Computed values

Ta<sub>6</sub>CN<sub>2</sub> (space group P312), +0.8% biaxial strain in the (10-10) plane by r2SCAN meta-GGA -> density of states within about 0.2 eV of the Fermi level 0.288 states/eV per atom, energy relative to the unstrained cell 2.970 meV/atom, mean in-plane stress, positive in tension 4.424 GPa
Ag2Sb (space group P4/nmm) by WC -> density of states within about 0.2 eV of the Fermi level 0.359 states/eV per atom
HfZrSe4 (space group P21/m) by GGA-PBE -> volume 23.6 Å³/atom
ZrSi<sub>5</sub>N<sub>8</sub> (space group Pm) by GFN1-xTB (tight binding) -> hole mass (harmonic mean over directions) 2.101 m_e, shear modulus (Hill average) 52.47 GPa, Young's modulus (Hill average) 141.3 GPa, Poisson's ratio (Hill average) 0.346, longitudinal speed of sound in a polycrystal 8.111 km/s
K3ScV2O8 (space group P-3m1) by PBE+U -> largest spin moment on one atom 0.000 μB
CrAl<sub>3</sub>O<sub>6</sub> (space group R3) by SCAN -> net moment 0.30 μB/atom
vacancy-ordered double perovskite rubidium hexachlorostannate(IV) (space group Fm-3m), +1.5% uniaxial strain along [110] by HSE06 hybrid DFT -> computed band gap 3.84 eV; vs expt.: unstrained Rb2SnCl6 (Fm-3m): optical gap = 4.42 eV (powder, diffuse reflectance)
NbW<sub>2</sub>MoS<sub>8</sub> (space group Pmm2), +2% biaxial strain in the (010) plane, other dimensions held by GFN1-xTB (tight binding) -> computed band gap 0.00 eV
Ge4Si (space group Imma), -1% biaxial strain in the (010) plane by GFN1-xTB (tight binding) -> volume 23.6 Å³/atom
Ca<sub>2</sub>IrO<sub>4</sub> (space group Cmce) by MACE-MPA-0 (machine-learned potential) -> energy of formation -2.14 eV/atom
rock-salt strontium monotelluride by GGA-PBEsol -> density 4.935 g/cm³, mean distance to the nearest neighbour 3.308 Å, lattice constant a 6.616 Å, mean distance from the Te site to its 6 nearest neighbours 3.308 Å; vs expt.: density = 4.83 g/cm³ (rock-salt), a = 6.659 Å (powder, X-ray diffraction)
hunchunite (Au<sub>2</sub>Pb) by GGA-PBEsol (remark: doubtful: differences from other cells or methods may come from unequal k-meshes, smearings or other settings) -> shear modulus (Hill average) 22.75 GPa, Young's modulus (Hill average) 63.67 GPa, elastic constant C11 128.4 GPa, elastic constant C12 94.03 GPa, elastic constant C44 27.43 GPa
CoNiTe<sub>2</sub> (space group R-3m) by PET-OMat-S (machine-learned potential) -> lowest optical phonon at the zone centre (negative if imaginary) 88.65 cm⁻¹
Ag<sub>5</sub>Cl<sub>3</sub>I<sub>2</sub> (space group Immm), +3% biaxial strain in the (001) plane by GGA-PBEsol -> longest distance from Cl to its first shell of neighbours 2.945 Å, strain normal to the (001) plane -3.826 %
copper difluoride, 2D sheet, on the lattice of AgF2 by PBE+U -> net moment 0.33 μB/atom
B<sub>3</sub>PAsSb (space group P3m1) by GGA-PBE -> energy of formation 0.09 eV/atom
A-type lanthanum sesquioxide, +0.5% biaxial strain in the (0001) plane by PBE+D3(BJ) -> energy relative to the unstrained cell 0.585 meV/atom, mean in-plane stress, positive in tension 1.129 GPa
MnPtSn (space group P42/mmc) by rev-vdW-DF2 -> energy of formation -0.16 eV/atom
α-quartz silicon(IV) oxide, -0.75% biaxial strain in the (11-20) plane by Tersoff (force field) -> energy relative to the unstrained cell 0.544 meV/atom, mean in-plane stress, positive in tension -0.879 GPa
titanium(IV) oxide (space group P6<sub>2</sub>22) by PET-OMat-S (machine-learned potential) -> volume 20.2 Å³/atom; vs expt.: TiO2 (P42/mnm): volume = 10.38 Å³/atom (diffraction)
rock-salt thallium monobromide by GGA-PBE -> mean electronic relative permittivity 4.595; vs expt.: TlBr (Pm-3m): electronic permittivity = 5.4 (from n squared)
cubic BaSnO3 (space group Pm-3m), +0.5% uniaxial strain along [111] by rigid-ion Morse (force field) -> lowest optical phonon at the zone centre (negative if imaginary) 137.9 cm⁻¹
carborundum (space group Pmma), at 4 GPa by GFN1-xTB (tight binding) -> density of states within about 0.2 eV of the Fermi level 0.169 states/eV per atom, mean Fermi velocity 7.078 10⁵ m/s
Ga<sub>5</sub>N<sub>2</sub>As<sub>3</sub> (space group Imm2) by r2SCAN meta-GGA -> volume 17.6 Å³/atom